Simulation summary

According to r²SCAN, monoclinic Zn₂Sn₂GeO₈ [C2/m] (same cell size and shape as Cd₂Sn₂GeO₈) has a calculated E_g^dir of 1.270 eV. At the PW91 level, hexagonal YGa₂ [P6/mmm] shows a c13 of 37.82 GPa, a c33 of 96.70 GPa, a c44 of 52.17 GPa, a Voigt-Reuss-Hill Poisson ratio ν_VRH of 0.217, a longitudinal sound velocity v_l (polycrystalline) of 4.906 km s⁻¹ and a polycrystalline transverse sound velocity of 2.951 km s⁻¹. At the PET-OMat-S (machine-learned potential) level, rhombohedral Li₄MnCo₃O₈ [R-3m] (under biaxial strain of -3% in the (0001) plane) shows a volume per atom of 8.0 A^3/atom. At the WC level, cubic Ca₂TiPbO₆ [Fm-3m] (remark: without LO-TO splitting) shows a highest Γ-point phonon frequency of 845 cm-1. Measurements on ZnSe (F-43m) find a volume of 22.55 Å³/atom (diffraction). At the PBE+D3(BJ) level, ZnSe [Fm-3m] shows a volume per atom of 18.5 A^3/atom. According to PET-MAD-S 1.6 (machine-learned potential), PdAu2In3 [R3m] has a Voigt–Reuss–Hill shear modulus of 5.14 GPa, a VRH Young's modulus of 15.11 GPa, a c11 of 89.61 GPa, a c12 of 82.52 GPa, a c13 of 72.57 GPa and a c33 of 96.35 GPa. At the LAK level, hexagonal ordered Pd₂Ge₀.₇₅Si₀.₂₅ [P-6m2] (same cell size and shape as Ni₈Ge₃Si) shows a N(E) within ~0.4 eV of E_F of 0.289 states/eV per atom. At the mBJ level, rhombohedral NiSnO₃ [R3c] shows a net magnetization of 0.00 μ_B/atom. According to MACE-MPA-0 (machine-learned potential), monoclinic SrCuOS [Pm] (-3% uniaxial strain parallel to [100]) has a strain energy E_s of 2.815 meV per atom and a uniaxial stress (tension positive) of -1.585 GPa. At the LDA (VWN) level, cubic HfW [Pm-3m] shows a N(E) within ~0.2 eV of E_F of 1.532 states/eV per atom and an avg. Fermi velocity v_F of 5.135 10⁵ m/s. Experimentally, unstrained Si3N4 (P63/m) has a volume of 10.40 Å³/atom (295 K, diffraction). According to GFN1-xTB (tight binding), gamma-Si₃N₄ [Fd-3m] (under biaxial strain of -0.5% in the (001) plane) has a volume per atom of 9.0 A^3/atom. According to PBE+D3(BJ), trigonal TiVI₆ [P-31m] (+1% strain along [0001], no Poisson relaxation) has an average distance from each atom to its closest neighbor of 2.758 Å, a minimum distance from I to its nearest neighbors of 2.757 Å and a d_max from I to its first coordination shell of 2.760 Å.